At the DFT-HSE06 level, the SrPtPdO6(11-20) surface (space group P312, No. 149) (5.2 Å film) shows a calculated lowest direct bandgap of 1.752 eV.

According to MS-PBEl, the CdZn3S3Se(010) surface (space group Cm, No. 8) (9.8 Å film) has a calculated lowest direct bandgap of 2.540 eV.

At the DFT-HSE06 level, the Rb2CdF2Cl2(100) surface (space group I4/mmm, No. 139) (11.4 Å film) shows a calculated lowest direct bandgap of 5.047 eV.

At the DFT-HSE06 level, the KNaCd2Sb2(11-20) surface (space group P-3m1, No. 164) (9.6 Å film) shows a calculated lowest direct bandgap of 1.145 eV.

According to DFT-r2SCAN, the LiAg3Cl4(100) surface (space group I-42m, No. 121) (8.7 Å film) has a calculated lowest direct bandgap of 2.306 eV.

According to DFT-HSE06, the ZnInAsSe(11-20) surface (space group R3m, No. 160) (4.2 Å film) has a calculated lowest direct bandgap of 2.646 eV.

At the DFT-HSE06 level, the NaYTl2Cl6(11-20) surface (space group R-3, No. 148) (7.5 Å film) shows a calculated lowest direct bandgap of 5.120 eV.

According to HSE06+D3, a two-dimensional structure of SnSSe (space group C2/c, No. 15) (3 layers) has a calculated lowest direct bandgap of 2.003 eV.

According to HSE12s, the In2Al2AsSb3(010) surface (space group P1, No. 1) (11.0 Å film) has a calculated lowest direct bandgap of 1.407 eV.

According to DFT-HSE06, the Cs3RbK2Sb2(11-20) surface (space group P3m1, No. 156) (12.3 Å film) has a calculated lowest direct bandgap of 0.633 eV.

At the BEEF-vdW level, BaN3Cl (space group P21/m) shows a calculated lowest direct bandgap of 4.509 eV.

At the SCAN+rVV10 level, Sn2S3Se (space group P-1, No. 2) shows a calculated lowest direct bandgap of 1.341 eV.

At the DFT-HSE06 level, the MgCdSe2(010) surface (space group Cm, No. 8) (8.5 Å film) shows a calculated lowest direct bandgap of 2.936 eV.

According to DFT-HSE06, the Rb2CuAuCl2Br4(100) surface (space group I4/mmm, No. 139) (14.8 Å film) has a calculated lowest direct bandgap of 1.157 eV.

In experiments on SnS2 (P-3m1), the smallest direct gap is 2.88 eV (optical measurement). At the sX-LDA level, SnS2 (tin disulfide) (space group I-42d, No. 122) shows a calculated lowest direct bandgap of 2.636 eV.

At the DFT-HSE06 level, the (100) surface of Y4ScSb5 (space group I4/m) (4.8 Å film) shows a calculated lowest direct bandgap of 0.763 eV.

According to DFT-HSE06, the In3P2As(100) surface (space group Pmn21, No. 31) (10.5 Å film) has a calculated lowest direct bandgap of 1.616 eV.

According to DFT-r2SCAN, Cd3HgS2Te2 (space group P3m1) (remark: doubtful: the gap is so narrow that the bands may be crossed or inverted) has a calculated lowest direct bandgap of 0.112 eV.

At the DFT-HSE06 level, the In3Al2N4As(11-20) surface (space group R3m, No. 160) (5.3 Å film) shows a calculated lowest direct bandgap of 1.214 eV.

According to HISS, Sb2S2Te (space group R3m, No. 160) has a calculated lowest direct bandgap of 1.121 eV and a hole effective mass (harmonic mean over directions) of 0.793 m₀.

According to DFT-HSE06, the (010) surface of In3GaPSb3 (space group Cm) (11.1 Å film) has a calculated lowest direct bandgap of 1.243 eV.

At the rVV10 level, FeC6Sn2N6 (space group P-3, No. 147) shows a calculated lowest direct bandgap of 3.272 eV.

According to DFT-HSE06, the CsSrSbBr6(11-20) surface (space group P312, No. 149) (11.4 Å film) (remark: doubtful: the cells may differ in a second way, such as a distortion that only some of them made, so their differences needn't come from the stated change) has a calculated lowest direct bandgap of 3.604 eV.

At the DFT-PBEsol level, the FrLi2As(010) surface (space group Pmmn, No. 59) (7.0 Å film) shows a calculated lowest direct bandgap of 0.820 eV.